DFT results

Calculations on Ge4SiSn in P3m1, No. 156 with PBE (remark: doubtful: it includes the strain energy of another functional's geometry) yield a formation enthalpy of 0.1 eV atom⁻¹.
With r2SCAN, we obtain for AlCoCuTi in Pmm2, No. 25 a formation enthalpy of -0.2 eV atom⁻¹.
Calculations on As2Cr2I2V in C2/m, No. 12 (uniaxial [001] strain of +1.6%) with PBEsol yield a total magnetic moment per atom of 1.3 Bohr magnetons per atom.
With PBEsol, we obtain for a sheet of V2CO2 a density of states within about 0.2 eV of the Fermi energy of 0.322 states/eV per atom.
With PBE+D3, we obtain for B1 MgTe (external pressure of 3 GPa) a relative enthalpy (H − H_wurtzite) of -117.5 meV atom⁻¹.
Calculations on CaO2 in I4/mmm with GLLB-SC yield an effective mass of electrons of 1.74 m₀.
With LDA, we obtain for WZ AsGa a bulk modulus of 74 GPa. Measurements on AsGa (F-43m) find a bulk modulus of 76.9 GPa.
Calculations on Ca2AsH in P4/mmm with PBEsol yield a lowest zone-center optical phonon frequency (negative if imaginary) of 50.62 cm⁻¹.
Calculations on orthorhombic tridymite (O2Si) in C2221, No. 20 with r2SCAN+D3(BJ) (remark: doubtful) yield a harmonic mean of the directional hole effective masses of 2.577 m₀.
Calculations on O6PbSn2Sr in I4mm, No. 107 with PBE yield a calculated density of 7.385 g/cc, a mean nearest-neighbour (NN) spacing of 2.179 Å, a lattice parameter along the a axis of 5.835 Å, a c lattice constant of 8.297 Å and an average of the 5 shortest interatomic distances from the Sn site of 2.063 Å.
Calculations on GeRh in Pnma, No. 62 (uniaxial [100] strain of +2.4%) with r2SCAN yield a strain averaged over the two transverse directions of -1.019 %.
Calculations on kagome LuMn6Sn6 in P6/mmm (spins ferromagnetic) with r2SCAN yield a total magnetic moment per atom of 1.4 Bohr magnetons per atom.
With PBE+U, we obtain for Ca3MnNb2O9 in P-3m1, No. 164 a largest on-site spin moment of 4.560 Bohr magnetons.
With PBEsol, we obtain for CaO2Zn in R-3m, No. 166 (R3m configuration, 50% heteroatomic pairs) a mean atomic volume of 11 Å3/atom.
Calculations on KMgSb in P4/nmm (-2% biaxial strain in the (001) plane) with LDA yield a mean atomic volume of 29 Å3/atom. Experimentally, unstrained KMgSb (P4/nmm) has a volume of 31.65 Å³/atom (diffraction).
With LDA, we obtain for zinc-blende GeSi a bulk modulus of 84 GPa.
With PET-MAD-S 1.6 (machine-learned potential), we obtain for Al2As4BGa in P3m1, No. 156 (remark: without LO-TO splitting) a top zone-centre optical mode of 619 cm⁻¹.
With PBEsol, we obtain for HfO4Ti in I41md, No. 109 (+0.75% (001) biaxial strain) a calculated direct band gap of 2.550 eV.
Calculations on C5Nb2Ta3 in C2/m, No. 12 (+1.2% (010) biaxial strain) with AM05 yield a calculated Eg of 0.0 eV.
Calculations on B20 MnSi in P213, No. 198 (-1.5% (001) biaxial strain) with PBEsol yield a density of states within about 0.2 eV of the Fermi energy of 0.725 states/eV per atom, a near-EF spin polarization of -27.11 %, a largest on-site spin moment of 0.838 Bohr magnetons, an E(ε) − E(0) of 7.577 meV atom⁻¹ and a half-trace of the in-plane stress tensor (compression negative) of -7.394 GPa. As measured, unstrained MnSi (cubic B20, P213) has an ordered moment of 0.4 μB (for Mn, 0 K).
Calculations on S3SeTi2 in P3m1, No. 156 (using the Mo2S3Se cell parameters) with PBE+D3(BJ) yield a mean nearest-neighbour (NN) spacing of 2.410 Å and an average of the 6 shortest interatomic distances from the Ti site of 2.427 Å.
Calculations on N2TaTi in P4/mmm, No. 123 with SCAN yield a mean Fermi velocity ⟨vF⟩ of 9.372 10⁵ m/s.
With vdW-DF2, we obtain for K3CrF7 in P4/mbm (spins alternating (100) planes) a mean atomic volume of 16 Å3/atom.
With MS2, we obtain for BrCl2Li3 in P-6m2, No. 187 a mean atomic volume of 18 Å3/atom.